First-principles data

nickel monoaluminide (Imma, No. 74); hybrid DFT (HSE06); volume 12 Å³ per atom; vs measured: NiAl (Pm-3m): volume 11.96 Å³/atom (diffraction)
calcium metavanadate (C2/m, No. 12), under uniaxial strain of +1% in the [001] direction, other dimensions fixed; MACE-MPA-0 (machine-learned potential) (remark: doubtful: it relaxed to a cell whose proportions differ from the given one's by over 8%); energy relative to the unstrained cell 0.496 meV/atom; uniaxial stress, positive in tension 0.977 GPa